revPBE+D3 run on rhodochrosite (MnCO3) (remark: D3 may have made this false) finished: bulk modulus K = 100 GPa; vs measured: bulk modulus = 107 GPa (calcite structure, powder, 300 K, high-pressure energy-dispersive XRD)
r2SCAN, Reuss's bound, as under hydrostatic pressure run on B2 FeAl finished: bulk modulus K = 105 GPa; vs measured: bulk modulus = 138 GPa (298 K, isothermal)
HSEsol run on post-perovskite CaPtO3 finished: bulk modulus K = 184 GPa
HSE06 hybrid DFT run on inverse spinel MgIn2S4 (Imma) finished: bulk modulus K = 75 GPa
r2SCAN+rVV10, Reuss's bound at 300 K run on B1 RbBr finished: bulk modulus K = 14 GPa; vs measured: bulk modulus = 16 GPa (4.2 K)
rev-vdW-DF2 run on hcp Tb finished: bulk modulus K = 42 GPa; vs measured: bulk modulus = 39.9 GPa (298 K, isothermal)
revTPSS run on orthorhombic LaGaO3 finished: bulk modulus K = 172 GPa; vs measured: bulk modulus = 165 GPa (second-order Birch-Murnaghan fit to published V-P data)
HSEsol run on Mn2SiO4 (Pnma) finished: bulk modulus K = 135 GPa; vs measured: bulk modulus = 128 GPa (298 K, isothermal)
BEEF-vdW run on Be3Mn4Si3O12S (P-43n) finished: bulk modulus K = 109 GPa; vs measured: bulk modulus = 111 GPa (helvite, single crystal, single-crystal compression)
LAK run on Ca4GdO(BO3)3 (Cm) finished: bulk modulus K = 108 GPa
optB88-vdW run on sylvanite (AgAuTe4) finished: bulk modulus K = 35 GPa; vs measured: bulk modulus = 41.1 GPa (low-pressure monoclinic P2/c, single crystal, 300 K, high-pressure XRD)
PET-OMAD, Reuss's bound at 300 K, on a structure that the potential relaxed and DFT didn't run on zinc-blende ZnS (F-43m) finished: bulk modulus K = 74 GPa; vs measured: bulk modulus = 77 GPa (zincblende)
BEEF-vdW run on fluorite ThO2 finished: bulk modulus K = 181 GPa; vs measured: bulk modulus = 193 GPa (fluorite)
r2SCAN meta-GGA run on YAG (Y3Al5O12) (Ia-3d) finished: bulk modulus K = 188 GPa; vs measured: bulk modulus = 185 GPa (single crystal, 295 K, from measured single-crystal elastic constants)
r2SCAN+rVV10 run on rock-salt YSb finished: bulk modulus K = 66 GPa; vs measured: bulk modulus = 58 GPa
vdW-DF3-opt2 run on Bi4Si3O12 (I-43d) finished: bulk modulus K = 68 GPa